Calculated properties

Compound & Symmetry & Case & experiment & Method & Result \\
\hline
Li3CdIr4Rh4Al4 & P-43m & - & - & SevenNet-0 (machine-learned potential) & E_f -0.61 eV atom⁻¹ \\
NaTaF6 & P42/mcm & +6.75% shear strain between [001] and [110] & - & HSE06+BSE & binding energy of the lowest Q = 0 exciton 3.870 eV; first bright exciton energy EX 5.825 eV; refractive index at 589 nm including excitonic effects 1.528 \\
In2Ge2O7 & Fd-3m & +1.2% uniaxial strain along [110] & unstrained In2Ge2O7 (C2/m): volume = 12.54 Å³/atom (diffraction) & PET-OMat-S (machine-learned potential) & average volume per atom 11.0 Å³ per atom \\
Ta4IrRhAl6 & P-3m1 & - & - & r²SCAN & E_f -0.65 eV atom⁻¹ \\
FePtCo14 & Amm2 & - & - & GGA-PBEsol & DOS within ~0.4 eV of EF 1.032 states/eV per atom; spin polarisation near the Fermi level -48.43 %; max. atomic spin moment ms 2.538 μB \\
Nb6Pd7 & R-3m & - & - & GGA-PBEsol & average volume per atom 16.0 Å³ per atom \\
MoHf2Se3Te3 & P3m1 & keeping the MoW2Se3Te3 lattice & - & rev-vdW-DF2 & DOS within ~0.2 eV of EF 0.389 states/eV per atom \\
PdGa & Pm-3m & - & - & rSCAN & calculated band gap 0.00 eV \\